Calculated properties

1. TiSiC2 [P3m1, #156]: PBEsol (remark: doubtful) static dielectric constant 22.8
2. Cs4ZnPAs [R3m, #160]: r²SCAN formation energy -0.55 eV per atom
3. YAlO3 [C2/m, #12]: PBE formation energy -3.13 eV per atom; vs measured: YAlO3 (perovskite, Pnma): formation enthalpy = -1813.4 kJ/mol (298 K)
4. CdGeSi2O7 [C2, #5]: PBEsol mean distance from the Ge site to its 6 nearest neighbours 1.906 Å
5. hexagonal WC [P-6m2], -1.5% biaxial strain in the (0001) plane: PET-OMat-S (machine-learned potential) lowest optical phonon at the zone centre (negative if imaginary) 586.4 cm⁻¹
6. Ga8P7As [F-43m, #216]: HSE06@PBE calculated smallest direct gap 2.145 eV
7. Ga2PAs [P3m1, #156]: PBEsol hole mass (harmonic mean over directions) 0.149 m_e
8. LiF [I4/mmm, #139]: LDA volume 9.4 Å³ per atom; vs measured: LiF (Fm-3m): volume = 8.17 Å³/atom (diffraction)